Computed values

Crystal  Space group  System  experiment  Method  Remark  Result
ZnSn2GeO4  Cm  -  -  LDA  -  computed band gap 1.19 eV
Sr2H3I  P-3m1  uniaxially strained by -1% along [1-100]  -  LDA  doubtful  mean electron effective mass 0.62 m_e
TiNb4VN6  Pmm2  -  -  PET-OMAD-S (machine-learned potential)  without LO-TO splitting  highest zone-center phonon frequency 613 cm-1
ordered BiIn0.5Ga0.5O3  P-6m2  -  -  PBE  -  volume 14.9 Å³/atom
Ba2CaTi3O9  P-3m1  -  -  SevenNet-0 (machine-learned potential)  -  volume 12.7 Å³/atom
ordered Hf0.5Ti0.5SiC2  P3m1  (0001)-plane biaxial strain: +3%, cell clamped out of plane  -  GW (G₀W₀@PBE)  -  computed band gap 1.61 eV
Gd2Pd2Pb  P4/mbm  -  -  PBE+U  -  largest spin moment on one atom 6.950 μB
hexagonal MoP  -  uniaxially strained by -2.4% along [0001]  -  LDA  -  mean transverse strain 0.830 %
Mn3AsO4F3  R3  -  -  r²SCAN  -  net magnetic moment 0.00 μB/atom
Ru2PtNi  P3m1  (0001)-plane biaxial strain: -1.5%, cell clamped out of plane  -  r²SCAN  -  mean Fermi velocity 3.426 10⁵ m/s; energy relative to the unstrained cell 13.51 meV/atom; mean in-plane stress, positive in tension -10.93 GPa
CuTaO3  R-3c  -  -  PBE  doubtful: it includes the strain energy of another functional's geometry  formation energy -1.99 eV/atom
TiMnGa2  Cmmm  (001) biaxial strain, ε = +0.75%  -  SevenNet-l3i5 (machine-learned potential)  -  energy relative to the unstrained cell 0.552 meV/atom; mean in-plane stress, positive in tension 0.793 GPa
TiMo3S8  Imm2  -  -  PBE+D3(BJ)  -  computed band gap 0.00 eV
Fe2PtNi9  Cmmm  uniaxially strained by +1.6% along [100]  -  PBEsol  -  longest distance from Pt to its first shell of neighbours 2.554 Å; mean transverse strain -0.484 %
SbIn  C2/m  -  SbIn (F-43m): volume = 33.85 Å³/atom (diffraction)  PBE+D3(BJ)  -  volume 26.4 Å³/atom
YCuCoP2  I-4m2  uniaxially strained by -3% along [001]  -  PBE  -  volume 14.3 Å³/atom